Simulation summary

Compound	Space group	Theory	V/N [Å3/atom]	lab value
orthorhombic Be1 Ge2 Sc2	Immm	PBE	17.2	-
RbZn2(BO3)Br2	R32	r²SCAN	23.5	-
monoclinic Na2Ti2O5 (sodium dititanate)	C2/m	r²SCAN	13.5	-
Li4H3F	P3m1	r²SCAN	9.8	-
CaTh2As3	Immm	r²SCAN	27.2	-
TiMoB4	Immm	r²SCAN	8.6	-
hexagonal Cu1 Lu1 O2	P63/mmc	r²SCAN	14.5	-
hexagonal In2 Sn2 Sr1 Yb1	P-6m2	PBE	31.0	-
monoclinic Co1 Cu1 S4	P21/c	r²SCAN	15.0	-
monoclinic Pb2ZrTiO6 (lead zirconate titanate 50/50)	Cm	r2SCAN+rVV10	13.6	-
cubic Cu1 Te1 Tl1	P213	r2SCAN+rVV10	27.1	-
tetragonal F24 Lu8 O12 Os3	P-4m2	r²SCAN	16.6	-
trigonal O6 Os2 Sr1	P-31m	r²SCAN	14.0	-
trigonal Au1 Ge1 H1 K1	P3m1	PBE	22.3	-
CsCl-type iron monosilicide	-	PBEsol	10.2	-
BPS4	I222	r2SCAN+D4	21.9	volume = 22.15 Å³/atom (diffraction)